Calculated properties

Within MACE-MPA-0 (machine-learned potential), an O-on-N substitution (O_N) (site 5 of 6) in Sc3InGa2N6 in P3m1 (substitution level 1/24) is found to have a substitutional energy of -2.84 eV.
Within HSE06@PBE, thortveitite-type yttrium pyrosilicate(110) surface (t_film = 5.4 Å) is found to have an ionization energy of 7.46 eV.
LiAg in P3m1 was studied in BLYP, where its density of states within about 0.4 eV of the Fermi energy equals 0.325 states/eV per atom.
A free-standing 2D crystal of 1T-hafnium diselenide in P-3m1 (5 ML) was studied in GGA-PBE, where its computed band-gap energy equals 0.47 eV. Measurements on bulk HfSe2 (CdI2-type layered hexagonal, P-3m1) find a band gap of 1.22 eV (single crystal, 300 K, optical absorption).
Within vdW-DF-cx, a neutral Ge-site vacancy (V_Ge) in beta-germanium nitride in P63/m (28-site supercell) is found to have a total magnetic moment per cell of 4 μ_B and a maximum atom-resolved spin moment of 0.721 μ_B.
Pb3CdZnSe5 in Cm was studied in GGA-PBE, where its computed band-gap energy equals 0.59 eV.
Within GGA-PBEsol, IrAl3(010) surface in C2/m (t_film = 8.7 Å) is found to have a ⟨d_NN⟩ of 2.575 angstrom, a geometric slab thickness excluding atomic radii of 7.439 angstrom and a smallest interatomic separation of 2.511 angstrom.
Cd substituting for Ga in InGaPAs in R3m (14.3% Cd) was studied in GGA-PBE, where its unit-cell parameter a equals 4.150 angstrom, its c lattice constant equals 20.44 angstrom, its avg. dopant–NN distance (4 neighbors) equals 2.628 angstrom and its relative change in volume per atom equals 1.266 %.
Within r2SCAN meta-GGA, a neutral Si-site vacancy (V_Si) (site 2 of 2) in SnSi2Ge3 in P3m1 (24-atom host supercell, chemical potentials taken from the elemental phases) is found to have an E_form of 2.52 eV.
CdZnSb3I(010) surface in Cc (t_film = 15.0 Å) was studied in GGA-PBE, where its electron affinity χ equals 4.21 eV.
Within GGA-PBEsol, K3Na2Cl5(100) surface in Immm (t_film = 4.2 Å) is found to have a ⟨d_NN⟩ of 2.774 angstrom, a geometric slab thickness excluding atomic radii of 8.470 angstrom and a smallest interatomic separation of 2.613 angstrom.
strontium iodide in Pnma was studied in GGA-PBE, where its mean atomic volume equals 44.9 Å^3/atom. In experiments on it, the volume is 42.38 Å³/atom (diffraction).